crystal & space group & case & theory & remark & result & observed \\
\hline
ordered Al$_{0.5}$Ga$_{1.5}$O$_{3}$ & R3 & - & GGA-PBE & without LO-TO splitting & highest phonon wavenumber at q = 0 (without LO–TO splitting) 664 cm⁻¹ & - \\
gallium(III) arsenide (GaAs) & - & - & HSE06@PBE & - & calculated direct band gap 1.230 eV & band gap 1.42 eV (zincblende, 300 K, spectroscopic ellipsometry) \\
GaAl6P7 & R3m & - & GGA-PBE & - & electron band mass 0.35 mₑ & - \\
RuAs$_{4}$ (ruthenium arsenide) & P2$_{1}$/c & -2% (100) biaxial strain & LAK & - & calculated band gap 0.42 eV & - \\
elemental iron (Fe) & Fm-3m & - & GGA-PBEsol & doubtful & K$_{0}$ 319 GPa & Fe (Im-3m): bulk modulus 168 GPa (293 K) \\
CoZrP$_{2}$ (cobalt zirconium phosphide) & P4/nmm & +3% strain applied along the [001] axis & r²SCAN & - & minimum optical phonon frequency ω$_{min}$ at the Γ point (imaginary modes negative) 92.75 cm⁻¹ & - \\
V2O5 & I4/mmm & - & MACE-MPA-0 (machine-learned potential) & - & cell volume per atom 16.0 Å3/atom & V2O5 (Pmmn): volume 12.80 Å³/atom (292 K, diffraction) \\
tetragonal FeTe & P4/nmm & - & rev-vdW-DF2 & - & ρ 7.208 g/cm3; average distance from each atom to its closest neighbor 2.566 Å; unit cell dimension a 3.620 Å; unit-cell parameter c 6.451 Å; average nearest-neighbor distance at the 4-coordinate Te site 2.573 Å & density 6.8 g/cm³ (tetragonal, 298 K), a = 3.81, c = 6.276 Å (powder X-ray diffraction) \\
Li4PCl & R-3m & -4.5% biaxial strain in the (0001) plane, other dimensions held & HSE06@PBE & - & calculated direct band gap 1.391 eV & - \\
SiGe$_{2}$N$_{4}$ & P2$_{1}$/m & pressure: 12 GPa & PET-OMat-S (machine-learned potential) & - & cell volume per atom 11.3 Å3/atom & - \\
zinc-blende Si$_{0.5}$Ge$_{0.5}$ & - & - & SevenNet-l3i5 (machine-learned potential) & - & Hill shear modulus 39.86 GPa; Young's modulus (Voigt–Reuss–Hill average) 102.4 GPa; C$_{11}$ 122.8 GPa; C$_{12}$ 57.33 GPa; C$_{44}$ 45.49 GPa; ν (Hill average) 0.284 & - \\
hafnium dioxide (HfO$_{2}$) & P4$_{2}$/nmc & - & r²SCAN & - & calculated direct band gap 5.336 eV & HfO2 (monoclinic, P21/c): smallest direct gap 5.61 eV (powder, 300 K, diffuse reflectance) \\